According to PBEsol, HfSnSi2O8 (No. 44) has a volumetric mass density of 6.604 g/cc, a mean distance to the closest neighbouring atom of 1.811 Å, a unit-cell parameter a of 6.348 Å, a b lattice parameter of 6.413 Å, a cell parameter along the c axis of 5.946 Å and a mean separation ⟨d⟩ between tin and its 6 closest neighbors of 2.045 Å.

At the PBE level, the (100) surface plane of Au3Bi (No. 59) (slab thickness = 7.0 Å) shows a work function of 4.53 eV.

At the r2SCAN level, InAlPSb (Pmm2) shows a V/N of 27.0 Å³ per atom.

At the PBEsol level, a (001) film of hafnia (~8 Å thick) shows an electron affinity χ of 2.99 eV.

According to PBEsol, the (010) surface of Pb5SnSe6 (C2/m) (12.9 Å film) has a mean distance to the closest neighbouring atom of 2.851 Å, a z_max − z_min of the slab's atomic positions of 10.65 Å and a minimum interatomic distance of 2.775 Å.

At the r2SCAN level, Ba2F2ClI (No. 99) shows an ε(0) of 8.3.

At the PBEsol level, the (100) surface plane of perovskite strontium stannate (No. 62) (slab thickness = 11.6 Å) shows a calculated energy gap of 1.14 eV. Measurements on bulk SrSnO3 (Pnma) find a band gap of 3.9 eV (powder, 295 K, UV-Vis-NIR reflectance).

According to optB88-vdW, GaAlNAs (No. 156) has a calculated energy gap of 0.00 eV.

At the r2SCAN+rVV10 level, a sheet of PtS2 (P-3m1) (1 layer) shows an IP of 6.66 eV.

At the PBE level, TaNb2N3 (No. 38) shows a unit-cell parameter a of 2.888 Å, a b lattice parameter of 2.958 Å, a cell parameter along the c axis of 15.37 Å, a volumetric mass density of 10.34 g/cc, a mean distance to the closest neighbouring atom of 2.228 Å and a minimum interatomic distance of 2.217 Å.

According to PBE, the (110) surface plane of aluminum (slab thickness = 8.5 Å) (remark: doubtful: it includes the strain energy of another functional's geometry) has a surface energy σ of 1.02 J/m^2. As measured, Al (Fm-3m) has a mean surface energy of 1.1 J/m² (300 K, approximate).

According to SCC-DFTB (tight binding), a neutral Si interstitial in diamond cubic Si (Fd-3m) (32-atom cell, from the pure elements) has a ΔEf of 6.74 eV.

According to PBE, the V_Ge⁰ defect (next to 2 Ge and 2 Sn) in Si3Ge2Sn (No. 44) (calculated in a cell of 30 atoms) has an average outward displacement of the defect's nearest neighbors of -0.355 Å and a largest displacement of a host atom of 0.502 Å.

At the PBEsol level, the (010) surface of FeNbO4 (Cmmm) (6.7 Å film) (remark: not the ground state) shows a work function of 6.15 eV.

According to PBEsol, SnGe3Se2Te2 (No. 8) (remark: doubtful) has an average electron effective mass of 0.36 m0.

According to PBE+D3(BJ), Sn2S3Se (C2/m) (remark: doubtful) has an average electron effective mass of 0.45 m0.

At the PBE+D3(BJ) level, Ga8Te3Se4S (P3m1) shows a unit-cell parameter a of 3.881 Å and a cell parameter along the c axis of 32.09 Å.

At the PBEsol level, a (110) film of HgTe (about 12 Å thick, with Se for the outermost Te) shows an IP of 5.08 eV.

According to PBEsol, Cl substituting for S (site 2 of 3) in Ti5S8 (C2/m) (1 in 16) has an energy of substitution of 0.10 eV.

At the HSE06 level, a sheet of Hf2ZrS2Se4 (Cm) (1 layer) shows a calculated direct gap Eg,dir of 2.278 eV.

At the PBE level, silica (No. 182) shows a ΔHf of -2.78 eV atom⁻¹. When SiO2 (alpha quartz, P3121) is measured, the formation enthalpy is -910.7 kJ/mol (single crystal, 298.15 K).

At the HSE06@PBE level, the (100) surface of ZnO (P42/mnm) (8.3 Å film) (remark: doubtful: differences from other cells or methods may come from unequal k-meshes, smearings or other settings) shows a calculated direct gap Eg,dir of 2.888 eV. When bulk ZnO (wurtzite, P63mc) is measured, the band gap is 3.2 eV.

According to PET-OMAD-S (machine-learned potential), Ru3Rh (No. 63) has a V/N of 13.3 Å³ per atom.

At the r2SCAN level, the Pt_Pd defect in PdNiGaAs (No. 31) (substitution level 1/8) shows an energy of substitution of -0.19 eV.